Simulation summary

Crystal; Space group; System; Functional; Cell volume per atom [Å³/atom]; measured
Ba3Ta4O12; P4/mmm; -; DFT (r2SCAN); 13.9; -
O6Sc3Ti; P2_1/m, monoclinic; -; DFT (r2SCAN); 10.7; -
CaGe3Rh4Sc2; P-4m2, tetragonal; -; DFT (r2SCAN); 17.8; -
Lu24Cu7TiO48; P1; -; r²SCAN+U; 12.2; -
MgCoAs2O7; P1; -; r²SCAN+U; 11.9; -
Ag3AuCd; Cm, monoclinic; -; DFT (r2SCAN); 17.8; -
InOTi3; Pm-3m, cubic; -; DFT (r2SCAN); 14.8; -
Pt5Rh4; I4/mmm, tetragonal; no spin; DFT (r2SCAN); 14.6; -
Cs3ErTe3; C2/m, monoclinic; -; DFT (r2SCAN); 53.6; -
LaNiSn2; Cmcm, orthorhombic; -; DFT (r2SCAN); 23.6; -
F6FeNaSr; P2_12_12_1, orthorhombic; -; DFT-PBEsol; 14.5; volume = 14.51 Å³/atom (diffraction)
antiperovskite BiCa3N; Pm-3m, cubic; -; DFT (r2SCAN); 23.3; volume = 23.36 Å³/atom (diffraction)
Fe4GdO12Y3; Pm, monoclinic; -; r²SCAN+U; 11.4; -
Bi2Pb2Po5; P-3m1, trigonal; -; r²SCAN+rVV10; 36.7; -
Sr3Ru4O12; I4/mmm; -; DFT (r2SCAN); 12.4; -
CaTi3N4; I4/mmm; -; DFT (r2SCAN); 10.4; -